SiGeAs2O [P2_1] / DFT-r2SCAN (remark: doubtful) / hole effective mass (harmonic mean over directions) 0.620 m_0
MnFe2CoNi12 [R-3m] / PET-OMat-S (machine-learned potential) / average volume per atom 11.0 Å³/atom
orthorhombic MoO3 / rVV10 / calculated energy gap 1.85 eV; vs lab value: band gap = 3.2 eV (orthorhombic alpha-MoO3)
TiO2 (anatase), under uniaxial strain of +1% in the [110] direction / DFT-HSE06 / calculated Eg (direct) 3.869 eV; vs lab value: unstrained TiO2 (anatase, I41/amd): smallest direct gap = 3.5 eV
Ti3Mo3Si5 [Cm], at p = 3 GPa / revTPSS / average DOS within approximately ±0.4 eV of the Fermi level 0.644 states/eV per atom
In2Al2As2SbP [Pm], under biaxial strain of -1% in the (100) plane / DFT-HSE06 / calculated energy gap 1.02 eV
CrMn3Te4 [C2/m] / optB88-vdW / magnetic moment 0.11 μB/atom
MnGa4 [Im-3m], under biaxial strain of +2.4% in the (001) plane / DFT-PBEsol / average DOS within approximately ±0.4 eV of the Fermi level 0.373 states/eV per atom / largest atomic spin magnetic moment 1.151 μ_B / mean biaxial stress (tension positive) 4.425 GPa; vs lab value: unstrained MnGa4 (cubic PtHg4 type, Im-3m): ordered moment = 0.8 μB (for Mn, 1.5 K, neutron powder diffraction)
ScB3P4 [Amm2] / DFT (LDA) / average DOS within approximately ±0.4 eV of the Fermi level 0.246 states/eV per atom
Mn2AsPS6, 2D form, +1.5% in-plane biaxial strain / DFT-HSE06 / largest atomic spin magnetic moment 4.258 μ_B
beta-tridymite SiO2, at p = 4 GPa / PBE+D3(BJ) / average volume per atom 16.8 Å³/atom; vs lab value: SiO2 (P63/mmc) at ambient pressure: volume = 15.23 Å³/atom (diffraction)
PdNiCuAg [Cm] / EAM (force field) / B0 139 GPa
HfAg5 [F-43m], at p = 10 GPa / PET-OMat-S (machine-learned potential) / average volume per atom 17.2 Å³/atom
Na2LiS3 [Amm2] / DFT-PBEsol / lowest q = 0 optical phonon frequency ν_opt (minus sign if imaginary) -111.4 cm-1
PbSnSSe [Pmm2] / DFT-PBE (remark: without LO-TO splitting) / highest-frequency Γ mode without LO–TO splitting 159 cm-1
Mg2CuZnO4 [P4mm] / MACE-MPA-0 (machine-learned potential) (remark: without LO-TO splitting) / highest-frequency Γ mode without LO–TO splitting 506 cm-1
SrAl2PbO6 [P4/mmm], at 16 GPa / DFT-PBEsol / average DOS within approximately ±0.2 eV of the Fermi level 0.422 states/eV per atom
Ge2ZrTiO6 [R3m] / MACE-MPA-0 (machine-learned potential) (remark: without LO-TO splitting) / highest-frequency Γ mode without LO–TO splitting 713 cm-1
GaBNAs [R3m] / DFT (LDA) / average volume per atom 12.4 Å³/atom
SnSi2 [P3m1] / DFT-PBEsol / average volume per atom 24.5 Å³/atom
CoPtCu [I4mm] / DFT-PBEsol (remark: doubtful: it includes the strain energy of another functional's geometry) / formation enthalpy 0.02 eV atom⁻¹
MgSnSi2O7 [C2] / HSE06@PBE / calculated energy gap 5.09 eV
rocksalt RbI [Fm-3m] / DFT-HSE06 / calculated energy gap 4.62 eV; vs lab value: band gap = 6.1 eV (rocksalt)
Ba4Fe3F14 [P-62m] / PBE+U / a 7.216 angstrom / c 7.586 angstrom
scheelite-type KTcO4, at p = 12 GPa / DFT-HSE06 / calculated energy gap 4.43 eV
hexagonal WSi2 [P6_222] / HSEsol / calculated energy gap 0.41 eV; vs lab value: WSi2 (hexagonal, P6222): band gap = 0.4 eV (film, from temperature dependence of resistivity, resistivity versus temperature)
RbFeGeO4 [Pnma] / PBE+U / average volume per atom 18.6 Å³/atom
Nb4CN3 [Cmmm] / vdW-DF / average volume per atom 11.4 Å³/atom
2H-SiC, under uniaxial strain of -2.25% in the [11-20] direction / GW (G0W0@PBEsol) / calculated Eg (direct) 5.054 eV; vs lab value: unstrained SiC (cubic, F-43m): smallest direct gap = 6.0 eV (300 K)
Bi3SbTe6 [R-3m] / PBE+D3(BJ) (remark: without LO-TO splitting) / highest-frequency Γ mode without LO–TO splitting 150 cm-1
Pb2HfTiO6 [P4/mmm], at 5 GPa / DFT-PBE / lowest q = 0 optical phonon frequency ν_opt (minus sign if imaginary) -192.1 cm-1
Fe2Co4InAl [R-3m] / WC (remark: doubtful) / average DOS within approximately ±0.2 eV of the Fermi level 0.314 states/eV per atom / spin polarization near EF 38.93 %